Ni₃Pt₂Fe₃ (P-4m2)
functional: r²SCAN
unit cell dimension a: 3.675 Å
length of lattice vector c: 7.393 Å
ρ_calc: 12.20 g/cm3
mean nearest-neighbour distance: 2.582 Å

SrAg3Al2 (P6/mmm)
functional: r²SCAN
unit cell dimension a: 5.792 Å
length of lattice vector c: 4.266 Å
ρ_calc: 6.233 g/cm3
mean nearest-neighbour distance: 2.816 Å

PbZnPt₃Sb (Amm2)
functional: r²SCAN
unit cell dimension a: 5.528 Å
lattice constant b: 11.99 Å
length of lattice vector c: 7.157 Å
ρ_calc: 13.72 g/cm3
mean nearest-neighbour distance: 2.653 Å

SnAu₆Ti (C2/m), (001)-plane biaxial strain: +1.5%
functional: r²SCAN
unit cell dimension a: 9.245 Å
lattice constant b: 4.244 Å
length of lattice vector c: 8.231 Å
ρ_calc: 15.47 g/cm3
mean nearest-neighbour distance: 2.837 Å
shortest Au–neighbor distance in the first coordination shell: 2.816 Å

C₅H₄O₃ (P2₁/c), at p = 8 GPa
functional: HSE06+D3
unit cell dimension a: 4.701 Å
lattice constant b: 5.368 Å
length of lattice vector c: 14.50 Å
ρ_calc: 2.049 g/cm3
mean nearest-neighbour distance: 1.137 Å
shortest C–neighbor distance in the first coordination shell: 1.068 Å
lab value: C5H4O3 (P21/c): a = 5.108, b = 5.854, c = 16.014 Å (120 K, X-ray diffraction, on the paper's own axes)

Rh₈HfCd₃ (P3m1)
functional: r²SCAN
unit cell dimension a: 5.145 Å
length of lattice vector c: 8.406 Å
ρ_calc: 11.54 g/cm3
mean nearest-neighbour distance: 2.676 Å

Ti₂TaSe₆ (C2/m), (001)-plane biaxial strain: -1.2%
functional: r2SCAN+D3(BJ)
unit cell dimension a: 15.98 Å
lattice constant b: 3.476 Å
length of lattice vector c: 7.558 Å
ρ_calc: 6.235 g/cm3
mean nearest-neighbour distance: 2.549 Å
shortest Ti–neighbor distance in the first coordination shell: 2.526 Å

AsOF (Cc), at p = 4 GPa
functional: HSE06+D3
unit cell dimension a: 4.354 Å
lattice constant b: 8.848 Å
length of lattice vector c: 4.428 Å
ρ_calc: 4.289 g/cm3
mean nearest-neighbour distance: 1.775 Å
shortest F–neighbor distance in the first coordination shell: 1.791 Å

trigonal elemental selenium, [11-20] axis strained uniaxially by +1.5%
functional: r2SCAN+D3(BJ)
remark: doubtful
unit cell dimension a: 4.311 Å
lab value: unstrained Se (P3121): a = 4.35, c = 4.95 Å (286 K)

Ru₃V₅ (P4/mmm), (001)-plane biaxial strain: +2.25%
functional: r²SCAN
unit cell dimension a: 3.031 Å
length of lattice vector c: 11.85 Å
ρ_calc: 8.512 g/cm3
mean nearest-neighbour distance: 2.595 Å
shortest Ru–neighbor distance in the first coordination shell: 2.608 Å
first-shell Ru bond distance (max.): 2.618 Å

Zr₃Pb₂O₈ (C2/m), (010)-plane biaxial strain: +1%
functional: HSE06
unit cell dimension a: 12.73 Å
lattice constant b: 6.427 Å
length of lattice vector c: 5.598 Å
ρ_calc: 6.308 g/cm3
mean nearest-neighbour distance: 2.123 Å
shortest O–neighbor distance in the first coordination shell: 2.066 Å

silicon(IV) selenide (Ibam), [100] axis strained uniaxially by +0.75%
functional: HSE06+D3
unit cell dimension a: 5.928 Å
lattice constant b: 10.38 Å
length of lattice vector c: 5.853 Å
ρ_calc: 3.431 g/cm3
mean nearest-neighbour distance: 2.275 Å
shortest Si–neighbor distance in the first coordination shell: 2.275 Å
lab value: SiSe2 (Ibam): a = 5.76, b = 6.03, c = 9.76 Å (diffraction, on the paper's own axes); unstrained SiSe2 (Ibam): density 3.65 g/cm³

AlFeRbF₆ (Imma)
functional: PBE+U
unit cell dimension a: 7.229 Å
lattice constant b: 7.256 Å
length of lattice vector c: 10.26 Å

Ti₂ZrAl₄O₁₂ (R-3), [11-20] axis strained uniaxially by -1.5%
functional: r²SCAN
unit cell dimension a: 4.881 Å
length of lattice vector c: 27.11 Å
ρ_calc: 4.381 g/cm3
mean nearest-neighbour distance: 1.864 Å
shortest Zr–neighbor distance in the first coordination shell: 2.105 Å
first-shell Zr bond distance (max.): 2.111 Å

Al₃Sb₂As (Cmcm), [001] axis strained uniaxially by +1.2%
functional: r²SCAN
unit cell dimension a: 12.05 Å
lattice constant b: 6.899 Å
length of lattice vector c: 6.279 Å
ρ_calc: 5.081 g/cm3
mean nearest-neighbour distance: 2.704 Å
shortest As–neighbor distance in the first coordination shell: 2.608 Å

Ga₇InTe₂Se₆ (P3m1), (0001)-plane biaxial strain: +1.6%
functional: HSE06+D3
unit cell dimension a: 3.928 Å
length of lattice vector c: 33.41 Å
ρ_calc: 4.953 g/cm3
mean nearest-neighbour distance: 2.519 Å
shortest Ga–neighbor distance in the first coordination shell: 2.449 Å
first-shell Ga bond distance (max.): 2.623 Å